| formula | symmetry | system | observed | functional | remark | result |
|---|---|---|---|---|---|---|
| monoclinic AlB5P5As | Pm | -1% uniaxial strain parallel to [010] | - | PBEsol | without LO-TO splitting | ω_max(Γ) 754 cm⁻¹ |
| tetragonal TiZrGe | I4/mmm | - | - | HSE06 | - | bulk modulus B 138 GPa |
| monoclinic ordered HfTe0.75Se0.25 | C2 | - | - | PBEsol | - | polycrystalline shear wave velocity 2.276 km s⁻¹; Debye temperature from elastic wave velocities 270.5 K |
| Rb2PdSe2 | Immm | on the lattice of Cs2PdSe2 | - | evGW0@r2SCAN | - | calculated energy gap 2.5 eV |
| trigonal Pt9FeMn2 | P-3m1 | - | - | PET-OMat-S (machine-learned potential) | - | G_VRH 76.14 GPa; VRH-averaged elastic modulus E 202.3 GPa; elastic tensor component C11 315.8 GPa; elastic tensor component C12 145.7 GPa; elastic tensor component C13 128.0 GPa; elastic tensor component C33 332.5 GPa |
| RuCu5 | R32 | - | - | PET-OMAD-S (machine-learned potential) | - | formation energy from the elements 0.2 eV atom⁻¹ |
| hexagonal AlMoTiN | P-6m2 | - | - | MS-B86bl | - | DOS within ~0.2 eV of EF 0.496 states/eV per atom |
| RbNaMgZnAs2 | Pmm2 | - | - | BLYP | - | mean atomic volume 28 A^3/atom |
| triclinic SrB2ZrS3O3 | P1 | - | - | r2SCAN | - | electron effective mass 1.93 m0 |
| NiAs-type CrTe | - | - | ordered moment 2.45 μB (NiAs type, for Cr) | r2SCAN+SOC | - | DOS within ~0.2 eV of EF 0.368 states/eV per atom; maximum local spin moment 3.944 μB; maximum magnitude of the site-projected orbital moment 0.014 μB |
| rhombohedral ordered Si2.5Ge0.5P4 | R-3m | - | - | MACE-MPA-0 (machine-learned potential) | - | bulk modulus B 108 GPa |
| rhombohedral Zn3Be2Se4Te | R3m | - | - | PBEsol | - | static dielectric constant ε0 10 |
| monoclinic AlLaTe2 | Pm | - | - | GW (G0W0 from r2SCAN) | - | calculated energy gap 0.8 eV |
| orthorhombic Al2Ga3InN6 | C222 | - | - | r2SCAN | - | hole eff. mass (directional harmonic avg.) 0.475 m0 |
| monoclinic Sn5GeSiC | Pm | - | - | PET-OMAD-S (machine-learned potential) | - | mean atomic volume 26 A^3/atom |
| tetragonal InAgMg2Se4 | I-42m | - | - | DD-r2SCANH | - | calculated energy gap 2.7 eV |
| tetragonal BeLiP | P4/nmm | - | - | GW (G0W0 from PBE) | - | calculated direct gap Eg,dir 2.413 eV |
| orthorhombic ordered HfZr0.5Ti0.5N | Amm2 | - | - | HISS | - | mean atomic volume 15 A^3/atom |
| tetragonal ZnNaAs | P4/nmm | - | - | RS-DDH | - | calculated energy gap 1.0 eV |
| cubic Cs2Se | Fm-3m | - | - | r2SCAN | without LO-TO splitting | ω_max(Γ) 89 cm⁻¹ |
| CuBS2 | I-42d | +1% uniaxial strain along [110] | - | PBEsol | - | static dielectric constant ε0 10 |
| orthorhombic HfGe2 | Cmcm | -1% uniaxial strain parallel to [001] | HfGe2 (Cmcm): a = 3.815, b = 15.004, c = 3.78 Å (diffraction, on the paper's own axes) | r2SCAN | - | cell length a 3.797 Å; cell parameter along the b axis 15.08 Å; unit-cell edge length c 3.716 Å; volumetric mass density 10.11 g/cm³; average distance from each atom to its closest neighbor 2.661 Å; distance from germanium to the closest atom in its first coordination shell 2.574 Å |
| rhombohedral Al4In3P4As3 | R3m | under an applied pressure of 3 GPa | - | PBEsol | - | mean atomic volume 23 A^3/atom |
| rhombohedral CaSrAsI | R3m | - | - | r2SCAN | - | electron effective mass 0.44 m0 |